## Sc3FeC4 (space group Immm)
r²SCAN results
net moment: 0.06 μB/atom

## Bi2Fe2O7 (space group Fd-3m, no. 227)
r²SCAN+U results
net moment: 0.73 μB/atom

## Cr2CuO6 (space group P-1, no. 2)
r²SCAN+U results
net moment: 0.11 μB/atom

## α-dinickel diphosphate
r²SCAN+U results
net moment: 0.09 μB/atom

## O3-type sodium thiochromite (space group R-3m, no. 166)
r²SCAN results
net moment: 0.75 μB/atom

## MnPRh (space group P-62m, no. 189)
r²SCAN results
net moment: 0.00 μB/atom
measured: saturation moment per atom 1.067 μB (single crystal, 2 K, SQUID magnetometry)

## F6MgNi2 (space group P-31m, no. 162)
r²SCAN+U results
net moment: 0.00 μB/atom

## Cr4Se8Sn (space group F-43m, no. 216)
r²SCAN results
net moment: 0.92 μB/atom

## SrIr2O6 (space group P-31m)
r²SCAN results
net moment: 0.00 μB/atom

## AlCrMgO4 (space group Imma, no. 74)
r²SCAN+U results
net moment: 0.00 μB/atom

## AsCuO4Tl (space group C2/c, no. 15)
r²SCAN results
net moment: 0.00 μB/atom

## TcBr3 (space group Pmmn)
r²SCAN+rVV10 results
net moment: 0.00 μB/atom

## FeLaN2 (space group P3_121, no. 152)
r²SCAN results
net moment: 0.00 μB/atom

## barium manganese niobate (Ba3MnNb2O9) (space group P-3m1, no. 164)
r²SCAN+U results
net moment: 0.00 μB/atom
measured: saturation moment per atom 0.3267 μB (polycrystal, in a saturating field, 1.5 K, dc magnetization up to 35 T)

## Se8SiV4 (space group F-43m, no. 216)
r²SCAN results
net moment: 0.00 μB/atom

## Ce2(CN2)NCl (space group Cmmm)
r²SCAN results
net moment: 0.29 μB/atom